Calculated properties

Q: What does PBEsol give for GaAl3Sb2As2 in Pm (+2% uniaxial strain along [010])?
A: The lowest zone-center optical phonon frequency (negative if imaginary) is 49.17 cm^-1.

Q: What does PBEsol give for SrHfCu8Ge2 in Cmmm?
A: The heat of formation is -0.13 eV/atom.

Q: What does CHGNet 0.3.0 (machine-learned potential) give for chalcopyrite MgSiAs2?
A: The mean atomic volume is 23.8 Å^3/atom.

Q: What does SevenNet-l3i5 (machine-learned potential) give for OsRh3B8 in Amm2 (-2.4% biaxial strain in the (001) plane, other dimensions held)?
A: The strain energy per atom is 20.59 meV atom⁻¹ and the average of the two in-plane principal stresses (tension taken as positive) is -15.78 GPa.

Q: What does PBE+D3(BJ) give for MoSSe in P63mc?
A: The lattice constant a is 3.212 Å, the unit-cell parameter c is 12.37 Å, the volumetric mass density is 6.221 g/cm³, the mean nearest-neighbour (NN) spacing is 2.444 Å, the smallest first-neighbour distance of molybdenum is 2.403 Å and the distance from molybdenum to the furthest atom in its first coordination sphere is 2.525 Å.

Q: What does LDA give for TiMo in Pm-3m?
A: The mean atomic volume is 15.0 Å^3/atom.

Q: What does PBEsol give for TaSnC2 in P63mc (at 5 GPa)?
A: The lattice constant a is 3.413 Å, the unit-cell parameter c is 11.61 Å, the volumetric mass density is 9.182 g/cm³, the mean nearest-neighbour (NN) spacing is 2.084 Å and the average nearest-neighbor distance at the 4-coordinate Sn site is 2.161 Å.

Q: What does r2SCAN+D3(BJ) give for SrCa2F6 in I4/mmm (+2% biaxial strain in the (001) plane, other dimensions held)?
A: The direction-averaged hole mass mh (harmonic mean) is 2.131 m0, the strain energy per atom is 6.891 meV atom⁻¹ and the average of the two in-plane principal stresses (tension taken as positive) is 3.734 GPa.

Task: estimate the r2SCAN result for ordered Ge0.75Si0.25O2 in C2/m (-1.6% uniaxial strain along [001]).
Answer: distance from germanium to the furthest atom in its first coordination sphere 1.905 Å and strain averaged over the two transverse directions 0.501 %

Q: What does PBE give for CdMnSeTe in R-3m (remark: doubtful: it relaxed to a cell whose proportions differ from the given one's by over 8%)?
A: The mean atomic volume is 24.5 Å^3/atom.

Q: What does LDA give for Tl8WSSe6 in P3m1?
A: The electronic density of states near the Fermi level (within about 0.4 eV) is 0.486 states/eV per atom.

Q: What does r2SCAN give for B2NAs in P-4m2 (-1% biaxial strain in the (110) plane)?
A: The mean atomic volume is 9.4 Å^3/atom.

Experimentally, unstrained PbTe (rocksalt, Fm-3m) has a highest zone-centre phonon of 31.46 cm⁻¹ (296 K, inelastic neutron scattering).
Q: What does PBE give for PbTe in P63/mmc (-4.5% biaxial strain in the (0001) plane) (remark: without LO-TO splitting)?
A: The maximum zone-center phonon frequency (no LO-TO splitting) is 109 cm^-1.

Q: What does PBEsol give for a sheet of GaS (on the lattice of GaSe)?
A: The E_vac − E_VBM is 6.08 eV.

Task: estimate the GFN1-xTB (tight binding) result for ordered InP0.25As0.75 in P-43m (+1.6% uniaxial strain along [111], other dimensions held).
Answer: strain energy per atom 1.848 meV atom⁻¹ and σ (uniaxial, tension positive) 1.348 GPa

Q: What does MACE-MPA-0 (machine-learned potential) give for Ga2PCl in P3m1 (remark: doubtful: it includes the strain energy of another functional's geometry)?
A: The heat of formation is -0.34 eV/atom.

Task: estimate the PBE result for HfVSe4 in R-3m (remark: doubtful).
Answer: electronic density of states near the Fermi level (within about 0.2 eV) 0.340 states/eV per atom and spin polarisation in the vicinity of the Fermi level 53.76 %

Q: What does SevenNet-l3i5 (machine-learned potential) give for PtPd2 in Cmmm?
A: The heat of formation is -0.04 eV/atom.

Q: What does PBE give for WMo in Cmmm (-3% biaxial strain in the (100) plane, other dimensions held)?
A: The mean nearest-neighbour (NN) spacing is 2.686 Å, the smallest first-neighbour distance of molybdenum is 2.679 Å and the distance from molybdenum to the furthest atom in its first coordination sphere is 2.694 Å.

Q: What does r2SCAN give for TaNb2AsO10 in Pm?
A: The heat of formation is -2.45 eV/atom.

Q: What does LDA give for thortveitite-type Zn2V2O7 (-3.6% uniaxial strain along [100]) (remark: doubtful)?
A: The direction-averaged hole mass mh (harmonic mean) is 3.095 m0.

Q: What does rigid-ion Morse (force field) give for Ba2ZrSnO6 in P4/mmm (+0.5% biaxial strain in the (001) plane) (remark: without LO-TO splitting)?
A: The maximum zone-center phonon frequency (no LO-TO splitting) is 818 cm^-1.

Experimentally, OsSb2 (Pnnm) has a = 5.938, b = 6.696, c = 3.204 Å (298 K, diffraction, on the paper's own axes) and a density of 11.291 g/cm³ (loellingite).
Q: What does PBEsol give for OsSb2 in Pnnm?
A: The lattice constant a is 5.955 Å, the unit-cell edge length b is 6.688 Å, the unit-cell parameter c is 3.204 Å, the volumetric mass density is 11.29 g/cm³ and the mean nearest-neighbour (NN) spacing is 2.624 Å.

Q: What does PBEsol give for GeSi7 in P-43m?
A: The mean atomic volume is 20.4 Å^3/atom.